Calculations on Ge5Si3O16 (space group P3121) with r2SCAN meta-GGA yield a formation energy of -2.22 eV/atom.
Calculations on WOCl4 (space group #79) with r²SCAN+U+rVV10 yield a volume of 23.2 Å³/atom. Measurements on it find a volume of 23.94 Å³/atom (diffraction).